1. HfPtSe4 (P2/m), +3% biaxial strain in the (100) plane, other dimensions held: optB88-vdW (remark: doubtful: the gap is so narrow that the bands may be crossed or inverted) computed smallest valence-to-conduction band gap at the same k-point 0.539 eV
2. 2H-MoTe2 (P6_3/mmc, no. 194), pressure: 1 GPa: DFT (PBEsol) computed smallest valence-to-conduction band gap at the same k-point 1.031 eV [lab value: MoTe2 (P63/mmc) at ambient pressure: smallest direct gap = 1.03 eV (room-temperature photoluminescence)]
3. InAlN2 (P-6m2): r2SCAN0 computed smallest valence-to-conduction band gap at the same k-point 3.185 eV [lab value: Al0.5In0.5N (alloy, wurtzite, P63mc): optical gap = 2.56 eV (film, sputtered on sapphire, degenerate n-type 10^20-10^21 cm-3, Burstein-Moss shifted)]
4. trigonal Sc5BN6 (P3m1, no. 156): rev-vdW-DF2 computed smallest valence-to-conduction band gap at the same k-point 1.925 eV
5. gamma-Si3N4 (Fd-3m), at 8 GPa: revPBE computed smallest valence-to-conduction band gap at the same k-point 3.407 eV [lab value: Si3N4 (cubic spinel, Fd-3m) at ambient pressure: band gap = 4.8 eV (powder, soft X-ray absorption and emission spectroscopy)]
6. Li2Ca2Mg2O5 (P-3m1): PBE+D3 computed smallest valence-to-conduction band gap at the same k-point 4.411 eV
7. monoclinic PbGeSi2O8 (C2, no. 5): DFT (PBE) computed smallest valence-to-conduction band gap at the same k-point 2.047 eV
8. tetragonal K2TaSbO6 (P4/mmm, no. 123), uniaxial ε_[110] = +3%, ε_⊥ = 0: HSE06@PBE computed smallest valence-to-conduction band gap at the same k-point 2.648 eV